Crystal & Symmetry & System & Functional & Remark & Magnetic moment [μB/atom] & observed \\
\hline
FePt2Ni2 & C2/m, No. 12 & - & DFT-HSE06 & - & 1.06 & - \\
Mn3Pt2 & P4/mmm & on the lattice of Mn3Ni2 & OFR2 & - & 1.77 & - \\
Fr2CsCuF6 & Fm-3m & - & DFT-r2SCAN & - & 0.20 & - \\
TiCu3Al2 & P4/mmm, No. 123 & - & DFT (LDA) & - & 0.06 & - \\
MoPt2S6 & C2/m, No. 12 & - & optB88-vdW & - & 0.20 & - \\
Mn2CoSn & F-43m, No. 216 & - & LDA (VWN) & - & 1.83 & saturation moment per atom 0.745 μB (polycrystal, 5 K, SQUID) \\
MnZnGe & P4/nmm, No. 129 & - & DFT-r2SCAN & not the ground state & 1.08 & - \\
MoTe3S8 & R-3m, No. 166 & - & HISS & - & 0.17 & - \\
Fe7Al2 & P-3m1, No. 164 & - & PBEsol+SOC & - & 1.55 & - \\
CoPt8 & I4/mmm, No. 139 & at 10 GPa & DFT-PBEsol & doubtful: two programs disagree under PBEsol & 0.43 & - \\
Sr3NiO4 & R-3c, No. 167 & - & r²SCAN+rVV10 & - & 0.25 & - \\
MnPb2 & I4/mcm, No. 140 & - & DFT (LDA) & not the ground state & 1.15 & - \\